Simulation summary

Formula; Symmetry; System; Theory; Remark; Result; experiment
GeSiN2O; P1; neutral nitrogen monovacancy (V_N) (next to 2 Ge and 1 Si), 30-atom cell; mBJ; -; "net spin magnetic moment per cell 1 μ_B; max. atomic spin moment m_s 0.353 μ_B"; -
HfZr3N4; R-3m; -; DFT (PBE); -; N(E) within ~0.4 eV of E_F 0.305 states/eV per atom; -
(110)-oriented TiWSi4 surface; F222; 4.0 Å film; optB86b-vdW; doubtful: it includes the strain energy of another functional's geometry; γ_surf 2.16 J/m^2; -
WMoO6; P4mm; -; DFT (PBE); -; "computed max. energy gap near E_F 0.207 eV; computed electronic gap between occupied and empty levels 0.207 eV"; -
NbSn3S8; P-3m1; sheet, 1 layer; PBE+D3(BJ); -; N(E) within ~0.2 eV of E_F 0.362 states/eV per atom; -
(100)-oriented tetragonal ZrO2 surface; -; 3.6 Å film; HSE06@PBE; -; ionization energy 7.31 eV; -
WVO4; Cmmm; (010) surface, 10.3 Å film; DFT (PBE); -; electron work function 4.96 eV; -
Si4CGe3; P1; -; GFN1-xTB (tight binding); -; N(E) within ~0.4 eV of E_F 0.101 states/eV per atom; -
NiPt; C2/m; (100) surface, 17.4 Å film; DFT (PBEsol); -; "N(E) within ~0.2 eV of E_F 1.618 states/eV per atom; spin polarization ratio near the Fermi energy -65.79 %; max. atomic spin moment m_s 0.832 μ_B"; -
HfCo2; Fd-3m; -; DFT (PBEsol); -; lattice constant a 6.769 Å; a = 6.918 Å (C15 Cu2Mg type)
YLu2ScO6; R3; -; DFT (PBEsol); -; E_f -3.55 eV/atom; -
CdZnSe2; P3m1; -; DFT (PBE); -; volume per atom 26.9 Å³ per atom; -
Zn3Si2GeS9; -; two-dimensional (2D) nanosheet; PBE+D3(BJ); doubtful: it includes the strain energy of another functional's geometry; alloy formation energy referenced to the corresponding ZnSiS3 and ZnGeS3 sheets -25.09 meV/atom; -
alpha-quartz SiO2; -; -; non-SCC DFTB (tight binding); -; volume per atom 12.3 Å³ per atom; volume = 12.54 Å³/atom (diffraction)
(11-20)-oriented CuInTe2 surface; P3m1; 6.6 Å film; DFT (PBE); -; γ_surf 0.22 J/m^2; -
(10-10)-oriented wurtzite GaN surface; P63mc; 11.0 Å film; r²SCAN+D4; -; electron affinity (EA) 3.91 eV; electron affinity = 4.06 eV ((10-10) face, scanning tunnelling spectroscopy in vacuum)